Simulation summary

Compound, Space group, Case, Method, Remark, Result, expt.
trigonal TaMoS2Te2, P3m1, at 2 GPa, PBE+D3(BJ), -, DOS near EF (about ±0.2 eV) 0.646 states/eV per atom, -
tetragonal LaNi2Ge2, I4/mmm, +1% uniaxial strain parallel to [001], PET-OMat-S (machine-learned potential), without LO-TO splitting, highest-frequency Γ mode without LO–TO splitting 233 1/cm, -
orthorhombic Hf2VCN2, Immm, "biaxial ε∥ = +2.4%, (001) plane", PET-MAD-S 1.6 (machine-learned potential), -, cell volume per atom 11.3 Å³ per atom, -
niobium ditelluride, -, freestanding sheet, GGA-PBE, -, DOS near EF (about ±0.2 eV) 1.047 states/eV per atom; mean in-plane stiffness (2D Young's modulus) 52.46 N/m, -
trigonal In2AlAsSb2, P3m1, "biaxial ε∥ = +1%, (0001) plane", GGA-PBEsol, -, cell volume per atom 31.1 Å³ per atom, -
monoclinic NiFe, P2/m, -, WC, -, formation energy from the elements -0.03 eV per atom, -
monoclinic Al5PAs4, Cm, -, r²SCAN+D4, doubtful, electron band mass 0.32 mₑ, -
monoclinic WSi3O8, C2, -, GGA-PBE, -, electron band mass 3.13 mₑ, -
In2S3, R-3c, -, revPBE+D3(BJ), -, cell volume per atom 21.9 Å³ per atom, volume = 21.83 Å³/atom (diffraction)
InS, -, "sheet, -1.2% uniaxial strain along a shortest lattice vector", HSE, -, theoretical minimum direct band gap 3.032 eV, -
B3 magnesium oxide, -, -, GGA-PBEsol, -, crystallographic density Dx 2.801 g cm⁻³; average nearest-neighbor distance ⟨dNN⟩ 1.980 angstrom; unit-cell edge length a 4.572 angstrom; minimum pair distance r_min around Mg sites 1.980 angstrom, "MgO (periclase, Fm-3m): density = 3.58 g/cm³ (298 K)"
monoclinic Cu4SnSiO8, P2/m, -, GGA-PBE, -, DOS near EF (about ±0.4 eV) 0.554 states/eV per atom, -
maldonite (Au2Bi), -, -, PET-MAD-S 1.6 (machine-learned potential), -, "speed of sound (longitudinal, polycrystalline) 2.999 km/s; transverse acoustic velocity vT in polycrystalline form 1.087 km/s; Debye temperature from elastic wave velocities 131.9 K", "Debye temperature = 153 K (cubic Laves phase, single crystal, calorimetric, low-temperature heat capacity)"
rhombohedral CsTlPb2F6, R3, "biaxial ε∥ = -0.5%, (0001) plane", GGA-PBE, -, energy relative to the unstrained structure 0.233 meV atom⁻¹; mean in-plane stress σ∥ (positive = tensile) -0.225 GPa, -
GeBiInTe4, -, sheet, GGA-PBE, -, DOS near EF (about ±0.2 eV) 0.320 states/eV per atom, -
rhombohedral RuNi3Si8, R-3m, -, MACE-MPA-0 (machine-learned potential), without LO-TO splitting, highest-frequency Γ mode without LO–TO splitting 338 1/cm, -
ε-Cu3Sn, Pmmn, -, RPBE, -, DOS near EF (about ±0.2 eV) 0.255 states/eV per atom, -
Mg2Si, Fm-3m, -, CHGNet 0.3.0 (machine-learned potential), -, K0 57 GPa, bulk modulus = 55 GPa
Mg2Au3Zn, R-3m, -, MACE-MPA-0 (machine-learned potential), -, cell volume per atom 18.7 Å³ per atom, -
RuSb4, P21/c, -, GGA-PBE, -, cell volume per atom 25.8 Å³ per atom, -
Zr2Mo5CrN8, P2/m, -, PET-OMat-S (machine-learned potential), -, cell volume per atom 10.4 Å³ per atom, -
ReNbS2Te2, -, freestanding sheet, GGA-PBEsol, doubtful, ionization potential 4.40 eV, -
NbZr2Al3N6, P3m1, -, revPBE, doubtful: it includes the strain energy of another functional's geometry, formation energy from the elements -1.25 eV per atom, -
rhombohedral MgZnSn2O6, R3, -, SevenNet-0 (machine-learned potential), -, cell volume per atom 11.8 Å³ per atom, -